Benchmark for BaAu2 (P6/mmm)

Lattice constant c: calculated: r2SCAN meta-GGA 4.182 Å; DFT (PBE) 4.248 Å; DFT (PBEsol) 4.128 Å | experiment: 4.119 Å (diffraction)
Lattice constant a: calculated: DFT (PBE) 4.87 Å; DFT (PBEsol) 4.777 Å; r2SCAN meta-GGA 4.845 Å | experiment: 4.804 Å (diffraction)
Volume: calculated: r2SCAN+SOC 28.19 Å³/atom; DFT (PBE) 29.1 Å³/atom; DFT-LDA 26.39 Å³/atom; HSEsol 27.45 Å³/atom; DFT (PBEsol) 27.19 Å³/atom; PET-OMAD-S (machine-learned potential) 27.23 Å³/atom; PBE+D3(BJ) 27.32 Å³/atom; HSE06 hybrid DFT 28.8 Å³/atom; optB86b-vdW 27.68 Å³/atom; RPBE 30.51 Å³/atom; TPSS 27.91 Å³/atom; r2SCAN meta-GGA 28.38 Å³/atom; PBEsol+SOC 26.95 Å³/atom; r2SCAN+rVV10 27.6 Å³/atom | experiment: 27.44 Å³/atom (diffraction)